First-principles data

Ba3ZnO4 (space group Pnma) by HSE => calculated band gap 4.35 eV
Li2HfTeO6 (space group R3) by HSE => calculated band gap 5.11 eV [observed: band gap 3.98 eV (powder)]
LiSi3P3 (space group Pbam, no. 55) by DD-r2SCANH => calculated band gap 1.44 eV
W2NdRbO8 (space group C2/c, no. 15) by DD-r2SCANH (remark: 4f levels left out) => calculated band gap 6.25 eV
Cu2SrGeS4 (space group P3_221, no. 154) by DD-r2SCANH with spin-orbit coupling => calculated band gap 2.49 eV [observed: Cu2SrGeS4 (trigonal): band gap 2.8 eV]
Ti3Ba4O10 (space group Cmce, no. 64) by HSE => calculated band gap 4.18 eV
InYTe3 (space group R3m, no. 160) by HSE => calculated band gap 1.03 eV
Ga7Sn8RuF40 (space group P-1) by HSE => calculated band gap 2.80 eV
CdHCl3 (space group P2_1, no. 4) by HSE => calculated band gap 5.22 eV
famatinite-type In3GaAs4 (space group I-42m) by HSE => calculated band gap 0.61 eV [observed: In3GaAs4 (alloy, F-43m): band gap 0.57 eV (13 K, photoluminescence)]
NiZnGeO4 (space group Pnma, no. 62) by HSE => calculated band gap 3.82 eV
ScBiTe3 (space group R3m, no. 160), start: r²SCAN by GW (G₀W₀@r2SCAN) => calculated band gap 1.48 eV